Simulation summary

[DFT-PBEsol] AgAu₂Cu₂ intermetallic (space group C2/m): atomic volume = 14.8 Å^3/atom
[DFT (r2SCAN)] AgBi₂CuS₂Te₂ (space group C2): atomic volume = 29.9 Å^3/atom
[HSE03] YZrSn2 (space group Pm): atomic volume = 24.9 Å^3/atom
[MACE-MPA-0 (machine-learned potential)] tantalum aluminum gallium boride Ta₄Al₃GaB₄ (space group Cm): atomic volume = 12.6 Å^3/atom
[PET-OMAD-S (machine-learned potential)] TaNbCu₃Al₃ intermetallic (space group P4mm): atomic volume = 14.5 Å^3/atom
[PET-OMat-S (machine-learned potential)] RhPt₂ intermetallic (space group Immm): atomic volume = 15.1 Å^3/atom
[B3LYP] GeLi₂MgSSe₃ (space group P1): atomic volume = 24.3 Å^3/atom
[MACE-MPA-0 (machine-learned potential)] O₄SiSr₂ (space group I4/mmm): atomic volume = 12.4 Å^3/atom
[hybrid DFT (HSE06)] MgSc₂Zn intermetallic (space group Cmmm): atomic volume = 21.2 Å^3/atom
[DFT (r2SCAN)] lithium sodium niobium selenide Li₂NaNbSe₄ (space group I4̄2m) (remark: doubtful: it relaxed to a cell whose proportions differ from the given one's by over 8%): atomic volume = 25.1 Å^3/atom
[PET-MAD-S 1.6+D3(BJ) (machine-learned potential)] 1T-HfSe₂ (space group P3̄m1): atomic volume = 25.1 Å^3/atom
[DFT (LDA)] Ba₂O₆SeZn (space group Fm3̄m), +2.4% biaxial strain in the (001) plane: atomic volume = 12.4 Å^3/atom
[PET-OMat-S (machine-learned potential)] sodium gallium iodide Na₃GaI₄ (space group I4/mmm): atomic volume = 35.5 Å^3/atom
[AM05] CCo₆In₂N (space group Fm3̄m): atomic volume = 10.8 Å^3/atom
[PET-OMAD-S (machine-learned potential)] rutile O₂Sn (space group P4₂/mnm), -4.5% uniaxial strain along [110]: atomic volume = 11.8 Å^3/atom [experiment: unstrained O2Sn (P42/mnm): volume = 11.97 Å³/atom (diffraction)]
[DFT-PBEsol] AlAs₂Ga₂P (space group Cm): atomic volume = 21.9 Å^3/atom
[vdW-DF2] CoC2N2SeS (space group Cm) (remark: doubtful): atomic volume = 17.6 Å^3/atom
[DFT (LDA)] MgTlAsCl6 (space group P312): atomic volume = 26.7 Å^3/atom
[MACE-MPA-0 (machine-learned potential)] iridium gallium sulfide IrGaS (space group Pmn2₁): atomic volume = 16.9 Å^3/atom
[PET-OMat-S (machine-learned potential)] cesium rubidium magnesium iodide CsRb₂MgI₅ (space group Immm): atomic volume = 48.5 Å^3/atom
[DFT (r2SCAN)] CGaNb₂ MAX phase (space group P6₃/mmc), -1.5% biaxial strain in the (0001) plane: atomic volume = 14.2 Å^3/atom
[WC] Au2HgSiS2Se2 (space group Fmm2): atomic volume = 23.6 Å^3/atom
[hybrid DFT (HSE06)] Fr6H2BrCl3 (space group Cm), -3% biaxial strain in the (100) plane: atomic volume = 42.4 Å^3/atom
[r2SCANh] Al₂AsP (space group P3m1), -2.4% biaxial strain in the (0001) plane: atomic volume = 20.7 Å^3/atom